Calculated properties

LDA run on molybdenum sulfide MoS2, freestanding sheet finished: work function Φ = 5.90 eV
HSE run on ordered Al0.75Ga0.25As (P-43m) finished: calculated lowest direct band-gap energy E_dir = 2.023 eV [experiment: Al0.75Ga0.25As (alloy, F-43m): smallest direct gap = 2.42 eV (300 K, Schottky barrier photoresponse)]
AM05 run on CdPbSeTe (R3m), +1.6% [0001] uniaxial strain finished: strain-induced change in total energy = 0.965 meV/atom, tension-positive uniaxial stress = 0.727 GPa
PET-OMat-S (machine-learned potential) run on HfZr3Cu2 (P2/m), +1.5% shear strain between [001] and [010] finished: strain-induced change in total energy = 0.721 meV/atom, σ_shear = 0.793 GPa
GGA-PBEsol run on Ti-Re-Ru compound Ti2ReRu (Fm-3m) finished: average DOS within approximately ±0.2 eV of the Fermi level = 0.745 states/eV per atom, mean magnitude of the group velocity on the Fermi surface = 4.543 10⁵ m/s
HSE06@PBE run on ordered W0.5Mo0.5SSe (P-6m2) finished: calculated lowest direct band-gap energy E_dir = 1.098 eV [experiment: W0.5Mo0.5SSe (alloy, P63/mmc): optical gap = 1.74 eV (nanostructure, UV-Vis absorbance)]
GGA-PBE run on yttrium gallium nitride YGaN2 (P-4m2), in the InGaN2 lattice finished: ⟨dNN⟩ = 2.032 angstrom, Y-site bond length averaged over the 4 nearest neighbours = 2.184 angstrom
CHGNet 0.3.0 (machine-learned potential) run on L10 FeNi, under biaxial strain of +0.5% in the (001) plane finished: strain-induced change in total energy = 0.093 meV/atom, mean in-plane stress (negative in compression) = 0.201 GPa
GGA-PBEsol run on vacancy-ordered double perovskite Cl6K2Ti, +0.8% [110] uniaxial strain finished: strain-induced change in total energy = 0.029 meV/atom, tension-positive uniaxial stress = 0.158 GPa
LDA run on sodium tin arsenide NaSn2As2 (R-3m) finished: average DOS within approximately ±0.2 eV of the Fermi level = 0.331 states/eV per atom
GGA-PBEsol run on Mg3S2Se (P3m1), under an applied pressure of 3 GPa finished: cell volume per atom = 22.5 Å3/atom
GGA-PBEsol run on hafnium tantalum niobium carbide HfTa2Nb3C6 (Cm) finished: unit-cell edge length a = 16.42 angstrom, lattice parameter b = 3.160 angstrom, c lattice constant = 5.476 angstrom, ρ = 11.04 g/cc, ⟨dNN⟩ = 2.222 angstrom, lattice angle β of the conventional cell = 109.4 deg
AM05 run on BiAlO3 (R3m), +1.5% uniaxial strain along [11-20] finished: directional harmonic mean hole mass ⟨1/mh*⟩⁻¹ = 1.374 mₑ
GFN1-xTB (tight binding) run on C3Ge3NbSi5 (P3m1), under biaxial strain of +3.6% in the (0001) plane finished: cell volume per atom = 17.3 Å3/atom
GGA-PBEsol run on ZnS (P3m1), +1.6% uniaxial strain along [1-100] finished: calculated lowest direct band-gap energy E_dir = 2.034 eV [experiment: unstrained ZnS (β, F-43m): band gap = 3.54 eV (300 K)]
PBE+U run on cadmium iron gallium oxide Cd4FeGaO7 (P63/mmc) finished: maximum spin magnetic moment on a single atom = 4.300 μ_B
PBE+D3(BJ) run on tungsten rhenium tin telluride WRe2SnTe8 (Pm), under an applied pressure of 8 GPa finished: average DOS within approximately ±0.4 eV of the Fermi level = 0.525 states/eV per atom
GGA-PBE run on Au-Li compound Au4Li (R-3m), under biaxial strain of -0.5% in the (0001) plane finished: lattice strain perpendicular to the (0001) planes = 0.724 %
r²SCAN run on lanthanum scandium aluminum nitride LaSc2AlN4 (I-4m2), in the InSc2AlN4 lattice finished: calculated band gap = 0.00 eV
LDA run on tantalum tungsten nitride TaW7N8 (Fmm2) finished: E_f = -0.86 eV atom⁻¹
GGA-PBEsol run on Fe2InO4 (R-3m), +1.5% biaxial strain in the (0001) plane finished: average DOS within approximately ±0.2 eV of the Fermi level = 0.535 states/eV per atom, spin polarization near the Fermi level = -89.25 %, maximum spin magnetic moment on a single atom = 3.813 μ_B, strain-induced change in total energy = 4.586 meV/atom, mean in-plane stress (negative in compression) = 4.209 GPa
rVV10 run on In-Al-Bi compound InAl2Bi3 (P3m1), in the InAl2Sb3 lattice finished: ⟨dNN⟩ = 3.056 angstrom, average Bi-site bond length (first coordination sphere) = 3.381 angstrom
rev-vdW-DF2 run on ordered VW0.5Mo0.5Te4 (P3m1), biaxially strained by +1% in the (0001) plane, cell otherwise fixed finished: average DOS within approximately ±0.4 eV of the Fermi level = 0.348 states/eV per atom, spin polarization near the Fermi level = -17.23 %, maximum spin magnetic moment on a single atom = 0.887 μ_B, strain-induced change in total energy = 2.129 meV/atom, mean in-plane stress (negative in compression) = 1.377 GPa
GGA-PBE run on CoNi3Si8 (Pmmm) finished: E_f = -0.37 eV atom⁻¹